Simulation summary

With PET-MAD-S 1.6 (machine-learned potential), we obtain for CuAsN2 (P1, no. 1) a transverse speed of sound in a polycrystal of 2.838 km/s and an elastic Debye temperature of 417.3 K.

Calculations on MgSc2O4 (Cmce, no. 64) with SevenNet-l3i5 (machine-learned potential) yield a formation energy of -3.10 eV/atom.

With optB88-vdW, we obtain for Hg3Zn3S2Se4 (P3m1) a volume of 26.0 Å³/atom.

Measurements on unstrained Nb (Im-3m) find a volume of 17.98 Å³/atom (diffraction). Calculations on bcc Nb (under biaxial strain of +1.6% in the (110) plane) with r2SCAN yield a volume of 18.1 Å³/atom.

With PET-OMAD-S (machine-learned potential), we obtain for SrCaF4 (P4/mmm, no. 123) (under biaxial strain of -1% in the (001) plane) an energy relative to the unstrained cell of 1.416 meV/atom and a mean in-plane stress, positive in tension of -1.581 GPa.

Calculations on AgCuAlInSe4 (I-4, no. 82) with MACE-MPA-0 (machine-learned potential) yield a shear modulus (Hill average) of 15.90 GPa, a Young's modulus (Hill average) of 43.17 GPa, an elastic constant C11 of 61.60 GPa, an elastic constant C12 of 45.94 GPa, an elastic constant C13 of 43.69 GPa and an elastic constant C33 of 66.20 GPa.

Calculations on Sr2Zn4Ga3Sn (P-4m2, no. 115) with r2SCAN yield a lattice constant a of 4.398 Å, a lattice constant c of 10.95 Å, a density of 5.998 g/cm³, a mean distance to the nearest neighbour of 2.735 Å, a shortest distance from Sr to its first shell of neighbours of 3.351 Å and a longest distance from Sr to its first shell of neighbours of 3.604 Å.

Calculations on Ca3Y (Cmmm) (at 4 GPa) with WC yield a computed band gap of 0.00 eV.